Computed values

* AlB2-type niobium diboride: MACE-MPA-0 (machine-learned potential) (remark: without LO-TO splitting) highest Γ-point phonon frequency 758 cm-1
* GeSi<sub>2</sub> [P3m1, #156]: PBEsol (remark: without LO-TO splitting) highest Γ-point phonon frequency 485 cm-1
* In<sub>4</sub>P<sub>3</sub>Sb [I-42m, #121]: GFN1-xTB (tight binding) (remark: without LO-TO splitting) highest Γ-point phonon frequency 337 cm-1
* nickeline (nickel arsenide), P = 8 GPa: PET-OMAD-S (machine-learned potential) (remark: without LO-TO splitting) highest Γ-point phonon frequency 331 cm-1
* YAlN<sub>2</sub> [P3m1, #156], P = 1.5 GPa: PBEsol (remark: without LO-TO splitting) highest Γ-point phonon frequency 714 cm-1
* Al<sub>2</sub>PSb [P3m1, #156], P = 1 GPa: PBEsol (remark: without LO-TO splitting) highest Γ-point phonon frequency 419 cm-1
* Zr<sub>2</sub>Ag [I4/mmm, #139], biaxially strained by -0.75% in the (001) plane: EAM (force field) (remark: doubtful: it relaxed to a cell whose proportions differ from the given one's by over 8%; without LO-TO splitting) highest Γ-point phonon frequency 180 cm-1
* VRuN [P4/nmm]: PBEsol (remark: without LO-TO splitting) highest Γ-point phonon frequency 610 cm-1
* K3AuO [Pm-3m], at 1.5 GPa: PBEsol (remark: without LO-TO splitting) highest Γ-point phonon frequency 276 cm-1
* wurtzite cadmium oxide: PET-OMAD-S (machine-learned potential) (remark: without LO-TO splitting) highest Γ-point phonon frequency 419 cm-1; vs expt.: CdO (rocksalt, Fm-3m): highest zone-centre phonon = 262 cm⁻¹ (infrared measurements)
* O3-NaCoO2 [R-3m]: PBEsol (remark: without LO-TO splitting) highest Γ-point phonon frequency 577 cm-1; vs expt.: highest zone-centre phonon = 586.4 cm⁻¹ (alpha, three-layer hexagonal cell, powder, 300 K, Raman)
* Au<sub>2</sub>CuIn [P-6m2, #187]: PBEsol (remark: without LO-TO splitting) highest Γ-point phonon frequency 206 cm-1
* TaMoC<sub>2</sub> [P-3m1, #164]: PET-OMAD-S (machine-learned potential) (remark: without LO-TO splitting) highest Γ-point phonon frequency 684 cm-1
* Cu2O [Pn-3m]: PBEsol (remark: without LO-TO splitting) highest Γ-point phonon frequency 654 cm-1; vs expt.: highest zone-centre phonon = 79 meV (Γ4- (Γ15-) mode)
* B1 hafnium carbide, P = 4 GPa: PBE (remark: without LO-TO splitting) highest Γ-point phonon frequency 440 cm-1
* rock-salt NaCl [Fm-3m]: PBEsol (remark: without LO-TO splitting) highest Γ-point phonon frequency 169 cm-1; vs expt.: NaCl (Fm-3m): highest zone-centre phonon = 164 cm⁻¹ (film, far-infrared transmission)
* MoCoRhCu [I-4m2, #119]: PET-OMat-S (machine-learned potential) (remark: without LO-TO splitting) highest Γ-point phonon frequency 240 cm-1
* rock-salt ZrN [Fm-3m], at 2.5 GPa: PET-OMAD-S (machine-learned potential) (remark: without LO-TO splitting) highest Γ-point phonon frequency 514 cm-1
* tetragonal BaO2 [I4/mmm], +1.2% biaxial strain in the (001) plane: vdW-DF2 (remark: without LO-TO splitting) highest Γ-point phonon frequency 780 cm-1; vs expt.: unstrained BaO2 (I4/mmm): highest zone-centre phonon = 843 cm⁻¹ (powder, Raman)
* TiMoGe [P3m1, #156]: PET-OMat-S (machine-learned potential) (remark: without LO-TO splitting) highest Γ-point phonon frequency 313 cm-1
* calcium fluoride [Fm-3m, #225], P = 2 GPa: PBEsol (remark: without LO-TO splitting) highest Γ-point phonon frequency 331 cm-1; vs expt.: CaF2 (fluorite, Fm-3m) at ambient pressure: highest zone-centre phonon = 323 cm⁻¹ (single crystal, 300 K, Raman spectroscopy)
* LaIrSi<sub>3</sub> [I4mm, #107]: PET-OMAD-S (machine-learned potential) (remark: without LO-TO splitting) highest Γ-point phonon frequency 383 cm-1
* Al<sub>3</sub>PAs<sub>2</sub> [I-4m2, #119]: PET-OMAD-S (machine-learned potential) (remark: without LO-TO splitting) highest Γ-point phonon frequency 419 cm-1
* Ta<sub>2</sub>NbN<sub>3</sub> [R32, #155], biaxially strained by +1.2% in the (0001) plane: PBEsol (remark: without LO-TO splitting) highest Γ-point phonon frequency 563 cm-1